First-principles data

According to SevenNet-l3i5 (machine-learned potential), Ni<sub>5</sub>Cu<sub>7</sub> in Cmmm has an average volume per atom of 11.2 Å³ per atom.
At the PBEsol level, BaY<sub>2</sub>O<sub>2</sub> in I4/mmm shows an average volume per atom of 27.9 Å³ per atom.
At the r2SCAN level, WAu<sub>5</sub> in P-62m shows an average volume per atom of 17.1 Å³ per atom.
At the rev-vdW-DF2 level, SbH<sub>4</sub>Br in P4/nmm shows a hole effective mass (harmonic mean over directions) of 0.970 m₀.
At the HSE06 level, fluorite-type SiO2 in Fm-3m shows a calculated direct band gap of 3.608 eV and a total energy with respect to the C2/m structure of 1160 meV per atom. Measurements on SiO2 (P42/mnm) find an optical gap of 8.75 eV (single crystal, 290 K, optical absorption threshold).
According to HSE06, Cs2Rb2HgSb2 in R-3m has a calculated direct band gap of 1.422 eV and a hole effective mass (harmonic mean over directions) of 1.210 m₀.
According to r2SCAN, boron subphosphide in R-3m has an average volume per atom of 8.7 Å³ per atom.
At the PBEsol level, CoPt6In in P4/mmm (remark: not the ground state) shows a lattice parameter a of 3.908 Å, a lattice constant c of 7.870 Å, a D<sub>calc</sub> of 18.57 g/cm3, a ⟨d<sub>NN</sub>⟩ of 2.715 Å, a smallest first-neighbour distance of platinum of 2.699 Å and a largest Pt–ligand distance in the first coordination shell of 2.849 Å.